Computed values

* beta-GaAlO3: r2SCAN electronic permittivity by r2SCAN 3.34
* LiCl [P63mc]: r2SCAN electronic permittivity by r2SCAN 2.39 [experimental value: LiCl (NaCl structure, Fm-3m): electronic permittivity 2.75 (290 K)]
* Au2InAlTe4 [I222], temperature: 300: r2SCAN+rVV10 lattice thermal conductivity along c at 300 K by the Boltzmann equation in r2SCAN 1.53 W/(m K)
* WSe2 [P63/mmc]: HSE06+D3 calculated band gap 1.21 eV [experimental value: band gap 1.3 eV (2H, time-resolved ARPES)]
* CdInGeAsSeCl2 [P-3m1]: r2SCAN volume 27.5 Å³ per atom
* PdF2-type CoF2, temperature: 300: Boltzmann equation in r2SCAN (remark: without scattering by spins) mean lattice thermal conductivity in r2SCAN at 300 K 5.39 W/(m K), lattice thermal conductivity in its worst direction at 300 K by the Boltzmann equation in r2SCAN 5.39 W/(m K), ratio of the best direction's lattice thermal conductivity to the worst's at 300 K by the Boltzmann equation in r2SCAN 1.00
* (S12)(CO2) [C2/m]: HSE06+D3 calculated band gap 3.25 eV
* BiAsO3 [P2_1/c]: r2SCAN+D4 density 7.34 g/cm³, energy above competing phases 7 meV/atom
* ThSn6Ru4Te6 [R-3], without spin polarization: r2SCAN volume 24.5 Å³ per atom
* β-AgI: r2SCAN largest coupling of a longitudinal thickness vibration 2.4 %, largest longitudinal piezoelectric strain coefficient 16.5 pC/N, largest longitudinal piezoelectric stress coefficient 0.24 C/m², largest transverse coefficient e31,f of a clamped film 0.29 C/m², largest longitudinal piezoelectric voltage coefficient 256.1 mV m/N, largest harvesting figure e31,f²/ε 1.4 GPa
* Ba4Al4SnSi3 [P-6m2]: r2SCAN+rVV10 net magnetic moment 0.00 μB per atom
* Ca3MgAg3 [Cmcm], spin-orbit: if heavy: r2SCAN resistivity at 300 K of a square wire 8 nm wide in r2SCAN, with any correction for spin-orbit coupling 25.0 μΩ cm
* MgHfTaN3 [P63mc]: r2SCAN calculated band gap 0.00 eV
* Bi2Sn2S5 [P-3m1]: r2SCAN+rVV10 shear modulus 24 GPa, Young's modulus 61 GPa
* Mg3ZnS4 [P-43m]: r2SCAN net magnetic moment 0.00 μB per atom
* thoreaulite (SnTa2O6), temperature: 300: r2SCAN lattice thermal conductivity along c at 300 K by the Boltzmann equation in r2SCAN 4.03 W/(m K)